DFT results

1. ZrTiS2Se2, sheet, +2% uniaxial strain along a shortest lattice vector, other dimensions held: DFT-PBE (remark: doubtful) conduction band minimum below the vacuum level 5.42 eV
2. tetragonal AuLi2KO2 (I4mm): DFT-PBE E_form -1.23 eV atom⁻¹
3. rock-salt PbSe (Fm-3m), -1.6% uniaxial strain along [110]: DFT (LDA) (remark: without LO-TO splitting) top zone-centre optical mode 55 cm^-1; vs experimental value: unstrained PbSe (NaCl type, Fm-3m): zone-centre TO phonon 44 cm⁻¹ (77 K)
4. GeSb2Se4, sheet, -1% biaxial strain in its plane: rev-vdW-DF2 nearest-neighbor distance averaged over all atoms 2.775 angstrom, thickness d from the bottommost to the topmost atom 10.65 angstrom, shortest center-to-vertex distance in the Se coordination polyhedron 2.625 angstrom, maximum first-shell bond length around selenium 2.995 angstrom
5. trigonal PtS2 (P-3m1), +2% biaxial strain in the (0001) plane: GFN1-xTB (tight binding) volume per atom 16.3 Å3/atom; vs experimental value: unstrained PtS2 (P-3m1): volume 18.26 Å³/atom (diffraction)
6. hexagonal AlSc2P3 (P-6m2), at 5 GPa: r²SCAN+rVV10 density of states within about 0.2 eV of the Fermi energy 0.159 states/eV per atom
7. monoclinic Al2InSc3N6 (Cm), +1.5% biaxial strain in the (001) plane, other dimensions held: DFT-PBEsol (remark: doubtful) static dielectric constant 44.4
8. pre-perovskite PbTiO3 (I4/m), +3% biaxial strain in the (001) plane: DFT-PBE computed band gap 2.36 eV
9. In3GaSe3S, sheet, +0.75% biaxial strain in its plane: DFT-HSE06 E_vac − E_VBM 6.43 eV
10. orthorhombic CrTl2RbO3 (Pnma): PBE+U volume per atom 21.2 Å3/atom
11. VNiSi (F-43m), on the lattice of TaNiSi: DFT-PBE nearest-neighbor distance averaged over all atoms 2.454 angstrom, ⟨d⟩ from the V site to its 4 NNs 2.454 angstrom
12. rhombohedral NaOH (R3m), +1.5% shear strain between [0001] and [11-20]: AM05 elastic strain energy 0.182 meV/atom, τ_shear 0.381 GPa
13. orthorhombic ordered Zr0.25Ti0.75O2 (C222), -1% uniaxial strain along [001]: rigid-ion Morse (force field) volume per atom 12.1 Å3/atom
14. face-centered cubic Rh: DFT-PBEsol density of states within about 0.2 eV of the Fermi energy 1.283 states/eV per atom, mean magnitude of the group velocity on the Fermi surface 6.155 10⁵ m/s, GH 171.1 GPa, aggregate Young's modulus Y (VRH) 429.2 GPa, C11 462.5 GPa, C12 205.9 GPa; vs experimental value: shear modulus 147 GPa (fcc, 298 K, annealed), Young's modulus 378.93 GPa (polycrystal, 298 K), C11 413 GPa (fcc, 300 K), C12 194 GPa (fcc, 300 K)
15. trigonal Al3NiPt (P3m1): DFT-PBE (remark: doubtful: it includes the strain energy of another functional's geometry) E_form -0.78 eV atom⁻¹
16. trigonal Ga3PSb2 (P3m1), on the lattice of Ga3AsSb2: DFT-PBE density of states within about 0.2 eV of the Fermi energy 0.061 states/eV per atom
17. tetragonal NbAs (I4_1md), on the lattice of NbP: DFT-r2SCAN GH 113.1 GPa, aggregate Young's modulus Y (VRH) 296.0 GPa, C11 403.0 GPa, C12 229.8 GPa, C13 192.0 GPa, C33 316.0 GPa
18. hexagonal WC (P6_3mc), on the lattice of WN: PET-MAD-S 1.6 (machine-learned potential) GH 62.41 GPa, aggregate Young's modulus Y (VRH) 176.1 GPa, C11 515.7 GPa, C12 203.7 GPa, C13 207.6 GPa, C33 734.6 GPa; vs experimental value: unstrained WC (P-6m2): shear modulus 262 GPa (298 K); unstrained WC (hexagonal, P-6m2): Young's modulus 669 GPa
19. tetragonal Ni4MnCo2Fe (P-4m2): MACE-MPA-0 (machine-learned potential) bulk modulus 185 GPa
20. HgZnSeTe (R3m): vdW-DF-cx (remark: without LO-TO splitting) top zone-centre optical mode 210 cm^-1
21. tetragonal BiOCl (P4/nmm), +2% uniaxial strain along [001]: MACE-MPA-0+D3(BJ) (machine-learned potential) elastic strain energy 0.824 meV/atom, tension-positive uniaxial stress 0.675 GPa
22. wurtzite MgTe: WC volume per atom 33.5 Å3/atom; vs experimental value: volume 32.42 Å³/atom (diffraction)
23. monoclinic GaAuCl4 (C2/m): PBE+D3(BJ) volume per atom 23.4 Å3/atom
24. perovskite CoKF3: DFT-PBEsol (remark: not the ground state) volume per atom 13.1 Å3/atom; vs experimental value: volume 13.49 Å³/atom (diffraction)